Simulation summary

## La4PdPtN4 (Cmmm)
r2SCAN results
average volume per atom: 17.8 Å^3/atom

## intermetallic CaAgBi (Cmc2_1)
MACE-MPA-0 (machine-learned potential) results
average volume per atom: 26.8 Å^3/atom

## Cu4Rh2Al9 (R3)
PET-OMat-S (machine-learned potential) results
average volume per atom: 15.2 Å^3/atom

## Co2Sb2TeS (P2_1)
r2SCAN results
average volume per atom: 19.1 Å^3/atom

## InGaAl4SbAs5 (Cm)
PET-OMAD-S (machine-learned potential) results
average volume per atom: 24.7 Å^3/atom

## intermetallic Ru4RhPt3 (P4mm)
PET-OMAD-S (machine-learned potential) results
average volume per atom: 14.0 Å^3/atom

## intermetallic Rh3Cu7 (C2/m)
PET-OMat-S (machine-learned potential) results
average volume per atom: 12.6 Å^3/atom

## ordered Sr0.375Ca0.625 (R-3m)
r2SCAN results
average volume per atom: 47.9 Å^3/atom

## Cs3RbPd2Se4 (cesium rubidium palladium selenide) (Cm)
HSE06 results
average volume per atom: 32.1 Å^3/atom

## Ca2Y4AlGaO2 (I4/mmm)
HSE06 results
average volume per atom: 21.0 Å^3/atom

## ordered ZnS0.2Te0.8 (Imm2)
MACE-MPA-0 (machine-learned potential) results
average volume per atom: 27.7 Å^3/atom

## L12 Ni3Sn (Pm-3m)
CHGNet 0.3.0 (machine-learned potential) results
average volume per atom: 13.0 Å^3/atom
experiment: volume = 13.03 Å³/atom (diffraction)

## Co4Ga3Ge (cobalt gallium germanide) (P4/mmm)
PET-OMat-S (machine-learned potential) results
average volume per atom: 12.1 Å^3/atom

## Nb3S4 (P63/m)
r2SCAN results
average volume per atom: 19.4 Å^3/atom

## Hf2NbTe6 (hafnium niobium telluride) (C2/m)
optB88-vdW results
average volume per atom: 31.3 Å^3/atom

## CdH2F4 (Fddd)
r2SCAN results
average volume per atom: 10.3 Å^3/atom

## intermetallic PdAu3Cu4Sn4 (I4mm)
PBEsol results
average volume per atom: 17.5 Å^3/atom

## Al2SnI2Br4 (P1)
rev-vdW-DF2 results
average volume per atom: 35.4 Å^3/atom

## HgPb2Br4 (mercury lead bromide) (C2/m)
PET-MAD-S 1.6 (machine-learned potential) results
average volume per atom: 41.3 Å^3/atom

## Pd4SeS3 (P-1)
PET-MAD-S 1.6 (machine-learned potential) results
average volume per atom: 18.0 Å^3/atom

## Co2NiCuAl4 (P4mm)
PBEsol results
average volume per atom: 11.7 Å^3/atom

## RaGa2Br6 (radium gallium bromide) (R3)
rVV10 results
average volume per atom: 36.0 Å^3/atom

## intermetallic FePt3 (P6_3/mmc)
r2SCAN results
average volume per atom: 14.7 Å^3/atom
experiment: FePt3 (Pm-3m): volume = 14.42 Å³/atom (diffraction)

## K2OsBr6 (potassium hexabromoosmate) (C2/m)
PBEsol results
average volume per atom: 29.5 Å^3/atom
experiment: K2OsBr6 (Fm-3m): volume = 30.35 Å³/atom (diffraction)